Simulation summary

PET-OMat-S (machine-learned potential) gives InAgBr2 (R3m, #160) (at 1 GPa) an average volume per atom of 36.3 Å³/atom.
r2SCAN+rVV10 predicts that WNb3STe7 (Pm, #6) has an average volume per atom of 25.7 Å³/atom.
PBE predicts that Cu4MgSn (P-6m2, #187) (at 10 GPa) has an average volume per atom of 13.8 Å³/atom.
LDA predicts that V2AlC MAX phase (+1.2% uniaxial strain along [11-20]) has an average volume per atom of 11.5 Å³/atom.
PET-OMAD-S (machine-learned potential) predicts that Y2In2AlN5 (R-3m, #166) (+2% biaxial strain in the (0001) plane) has an average volume per atom of 12.7 Å³/atom.
LDA predicts that skutterudite LaRu4P12 has an average volume per atom of 15.0 Å³/atom.
r2SCAN predicts that Sr2SnTiO6 (I4/m, #87) has an average volume per atom of 12.6 Å³/atom.
PBEsol gives TaO (Pm-3m, #221) an average volume per atom of 12.3 Å³/atom. Measurements on TaO (Fm-3m) find a volume of 10.81 Å³/atom (diffraction).
EAM (force field) predicts that CoAuAl3 (P3m1, #156) (-2% uniaxial strain along [0001]) has an average volume per atom of 16.9 Å³/atom.
PBE gives VAu4 (I4/m) (remark: not the ground state) an average volume per atom of 17.2 Å³/atom.
MACE-MPA-0+D3(BJ) (machine-learned potential) predicts that SrAgPO4 (Cmcm, #63) has an average volume per atom of 14.3 Å³/atom.
PET-OMat-S+D3(BJ) (machine-learned potential) predicts that ordered Sc0.5In0.5N (R-3m, #166) (+1.5% biaxial strain in the (0001) plane) has an average volume per atom of 12.2 Å³/atom.